Crystal, Space group, System, experiment, Functional, Remark, Calculated smallest valence-to-conduction band gap at the same k-point [eV]
CsRbCl₂, P4/mmm, "(110) face, slab thickness = 13.5 Å", -, PBE+D3(BJ), -, 4.629
HfZrO₄, Cmmm, -, -, DFT (PBEsol), -, 3.614
SnCO₄, I4̄, "(100) face, slab thickness = 4.8 Å", -, HSE06@PBE, -, 3.864
beta-NaFeO2-type ZnGeN₂, -, "(100) face, slab thickness = 13.8 Å", "bulk ZnGeN2 (Pna21): band gap = 3.2 eV (powder, diffuse reflectance at room temperature)", PBE+D3(BJ), -, 1.008
CdZnTe₂, R3m, -, -, PBEsol+D3(BJ), -, 0.521
In₂CO, P3m1, "(112̄0) face, slab thickness = 7.4 Å", -, DFT (PBE), doubtful: the gap is so narrow that the bands may be crossed or inverted, 0.162
Hf2TiS6, C2/m, -, -, HSE06 hybrid DFT, -, 1.397
Ge₃H, -, "2D sheet, Br-terminated in place of the outermost H", -, HSE06 hybrid DFT, -, 0.604
SrCeO₃, P3m1, "(112̄0) face, slab thickness = 5.7 Å", -, HSE06 hybrid DFT, -, 3.699
ZrSiC₂, P6₃mc, -, -, PBE0@PBE, -, 2.273
BaSnF₄, P4/nmm, "2D sheet, layer count 2", -, PBEsol+D3(BJ), -, 3.237
c-BAs, -, "(110) face, slab thickness = 21.9 Å", "bulk BAs (F-43m): smallest direct gap = 4.12 eV (298 K, ellipsometry)", HSE06@PBE, -, 2.236
Pb₃Sn₂SSe₄, R3m, "(112̄0) face, slab thickness = 4.2 Å", -, HSE06 hybrid DFT, -, 1.894
AlBN₂, R3m, "(112̄0) face, slab thickness = 5.7 Å", -, rev-vdW-DF2, -, 2.835
rock-salt AgCl, Fm-3m, "(001) surface, 11.2 Å film", bulk AgCl (Fm-3m): smallest direct gap = 5.15 eV, HSE06@PBE, -, 3.783
Tl₃AsSe₃, R3m, "(112̄0) face, slab thickness = 14.7 Å", bulk Tl3AsSe3 (R3m): band gap = 1.3 eV, DFT (PBEsol), -, 0.809
BaPbSn₂F₈, C2/m, "2D sheet, 1L nanosheet", -, HSE06@PBE, -, 5.612
Cd₂SeS, Pmn2₁, "(100) face, slab thickness = 6.4 Å", -, HSE06@PBE, -, 2.426
In₂GaP₃, Imm2, "(010) face, slab thickness = 18.2 Å", -, HSE06@PBE, -, 1.780
wurtzite HgS, -, "(112̄0) face, slab thickness = 10.4 Å", "bulk HgS (α, P3121): band gap = 2.03 eV (direct)", DFT (PBE), "doubtful: the cells may differ in a second way, such as a distortion that only some of them made, so their differences needn't come from the stated change", 1.183
Mg₂SnBr₆, C2/m, -, -, PBE+D3, -, 3.118
BaSrCuO₂Br, R3m, "(112̄0) face, slab thickness = 4.1 Å", -, DFT (PBE), -, 1.585
BaSrO2, P4/mmm, "(110) surface, 10.7 Å film", -, r2SCAN meta-GGA, -, 2.353
rock-salt CaSe, Fm-3m, "(001) surface, 8.8 Å film", "bulk CaSe (NaCl structure, Fm-3m): smallest direct gap = 4.9 eV (2 K, at X)", r2SCAN meta-GGA, -, 2.656
Cd₃SeS₂, Cmc2₁, "(110) face, slab thickness = 12.6 Å", -, HSE06@PBE, -, 2.341
Ta₂O₅, Cmmm, "(010) face, slab thickness = 13.0 Å", "bulk Ta2O5 (Amm2): band gap = 4.0 eV (powder, diffuse reflectance)", PBE0@PBE, -, 4.505
InTaS₂Se₂, Pm, "2D sheet, layer count 2", -, r2SCAN meta-GGA, -, 0.280
alpha-PbO, -, "2D sheet, layer count 3", "bulk PbO (P4/nmm): smallest direct gap = 2.84 eV (300 K, optical absorption)", PBE0@PBE, -, 3.717
AlPO₄, I4̄, "(100) face, slab thickness = 10.1 Å", -, DFT (PBE), -, 3.908
SnGeSTe, R3m, "(112̄0) face, slab thickness = 6.2 Å", -, DFT (PBE), -, 0.520
Ba2ZrS4, I4/mmm, -, -, DFT (PBEsol), -, 0.612
BiAlS₃, P3m1, "2D sheet, layer count 2", -, HSEsol, -, 1.468